DFT results

Formula  Symmetry  Case  Functional  Remark  Highest-frequency Γ mode without LO–TO splitting [cm-1]  observed
IrRhZnAl  F-43m  -  PET-MAD-S 1.6 (machine-learned potential)  without LO-TO splitting  305  -
SnS  I41md  -  BLYP  without LO-TO splitting  183  -
Cu3Au-type VPt3  -  uniaxially strained by -3% along [001]  HISS  without LO-TO splitting  226  -
Ba2Cu3P  Pmm2  -  DFT (PBEsol)  without LO-TO splitting  306  -
Sc2InAlN4  P2/m  -  r2SCAN meta-GGA  without LO-TO splitting  695  -
monoclinic Rb2CN2  C2/m, #12  -  PET-OMat-S (machine-learned potential)  without LO-TO splitting  1993  -
trigonal K2PbCl6  P-3m1, #164  -  DFT (PBEsol)  without LO-TO splitting  269  -
rhombohedral CsNa2RhCl6  R-3, #148  external pressure of 4 GPa  r2SCAN meta-GGA  without LO-TO splitting  335  -
2H-NbS2  -  -1.2% biaxial strain parallel to (0001)  BEEF-vdW  without LO-TO splitting  397  unstrained NbS2 (3-layer polytype, R3m): highest zone-centre phonon = 450 cm⁻¹ (Raman spectroscopy)
TlSbS3  Cmc21  -  r2SCAN+D3(BJ)  without LO-TO splitting  298  -
α-GeTe  R3m  -1% uniaxial strain along [1-100]  r2SCAN meta-GGA  without LO-TO splitting  160  unstrained GeTe (rhombohedral, R3m): highest zone-centre phonon = 123 cm⁻¹ (A1 mode, Raman)
monoclinic K2HfCl2I4  C2/m, #12  +2.4% [001] uniaxial strain, lateral dimensions fixed  DFT (PBEsol)  without LO-TO splitting  291  -